Calculated properties

PET-MAD-S 1.6 (machine-learned potential) gives cadmium(II) oxide [P63mc] (under 4 GPa) a mean atomic volume of 15.7 Å³ per atom. In the lab, CdO (Fm-3m) at ambient pressure shows a volume of 12.94 Å³/atom (diffraction).

SevenNet-l3i5 (machine-learned potential) predicts that O9 Pb1 Si4 [P-6c2] has a mean atomic volume of 12.3 Å³ per atom.

DFT-HSE06 gives SrNi2Ga2 intermetallic [P4/nmm] a mean atomic volume of 17.8 Å³ per atom.

DFT-HSE06 predicts that Zr3Zn4Si2 [P-62m] has a mean atomic volume of 16.6 Å³ per atom.

DFT-r2SCAN predicts that La3Pt2CuIn3 intermetallic [P-62m] has a mean atomic volume of 23.8 Å³ per atom.

DFT-PBEsol gives AuSn4 [I41/a] a mean atomic volume of 25.2 Å³ per atom. Experimentally, AuSn4 (Aea2) has a volume of 24.84 Å³/atom (diffraction).

DFT-PBEsol gives tantalum niobium indium carbide (TaNbInC) [P-3m1] a mean atomic volume of 15.4 Å³ per atom.

PET-OMat-S (machine-learned potential) gives Ta2TiSi3C6 [P3m1] (+2% biaxial strain in the (11-20) plane) a mean atomic volume of 12.6 Å³ per atom.